Simulation summary

Calculations on Zr2Ta3C5 (R-3m) with MACE-MPA-0 (machine-learned potential) yield a formation energy of -0.76 eV/atom.
Calculations on the Pt-Au compound PtAu (Pm-3m, #221) with r²SCAN yield a formation energy of 0.12 eV/atom.
Calculations on the Hf-Ti-W-Mo compound HfTiW2Mo2 (Imm2, #44) with LAK (remark: doubtful: it includes the strain energy of another functional's geometry) yield a formation energy of -0.02 eV/atom.
With PET-OMat-S (machine-learned potential), we obtain for the Pd-Ag-Co-Sn compound PdAg3Co2Sn2 (Pm, #6) a formation energy of 0.08 eV/atom.
Calculations on Ge2Mo3Ni3Si (P-6, #174) with PBEsol yield a formation energy of -0.34 eV/atom.
With r²SCAN, we obtain for Ag3Bi2PSe6 (P-3m1, #164) a formation energy of -0.17 eV/atom.
Calculations on the indium gallium aluminum phosphide In3Ga2AlP6 (P3m1, #156) with PBE yield a formation energy of -0.32 eV/atom.
With rSCAN, we obtain for ordered Cd0.4Zn0.6S (R3m, #160) (remark: doubtful: it includes the strain energy of another functional's geometry) a formation energy of -0.87 eV/atom.
Calculations on cubic SrTiO3 (Pm-3m) with PBEsol yield a formation energy of -3.27 eV/atom. When it is measured, the formation enthalpy is -400.9 kcal/mol (298 K).
With AM05, we obtain for Al2BIn3N6 (Cm, #8) a formation energy of -0.49 eV/atom.
Calculations on TiNbO4 (I41md) with PBE yield a formation energy of -2.81 eV/atom.
With PBEsol, we obtain for the zirconium tungsten nitride ZrWN2 (R-3m, #166) a formation energy of -1.01 eV/atom.
Calculations on α-Si3N4 (P31c) with PET-OMat-S (machine-learned potential) yield a formation energy of -1.16 eV/atom. In the lab, it shows a formation enthalpy of -828.7 kJ/mol (powder, 298.15 K, fluorine combustion calorimetry).
Calculations on the scandium indium oxide ScInO3 (R3c, #161) with PBEsol yield a formation energy of -2.62 eV/atom.
With PBEsol, we obtain for AsB2Sb (R3m, #160) a formation energy of 0.24 eV/atom.
With MACE-MPA-0 (machine-learned potential), we obtain for ordered CuS0.5Se0.5 (P4mm, #99) (remark: doubtful: it includes the strain energy of another functional's geometry) a formation energy of -0.06 eV/atom.